Simulation summary

compound  symmetry  functional  result  measured
MoSe2: monolayer MoSe2 with 1 F, 1 Mo and 1 O added, and 1 Se removed, structure 80d7d1  -  r2SCAN meta-GGA  energy change from the start -5.86 eV  -
CdSnO3  Pnma  r2SCAN meta-GGA  theoretical electronic band gap 1.6 eV  band gap 3.0 eV (powder)
Cd3S2F2  P42/nmc  HSE06 hybrid DFT  theoretical electronic band gap 2.2 eV  -
Ag on Ag(100) at +2% strain, at 270 K and 0.1 ML/s  -  VASP (PBE)  total barrier for downward step crossing 0.600 eV; log₁₀(N_isl/cm⁻²) 12.56; proportion of seed left uncovered after 1 monolayers 31.1 %; atoms incorporated in the seed via site exchange 0.0 %  -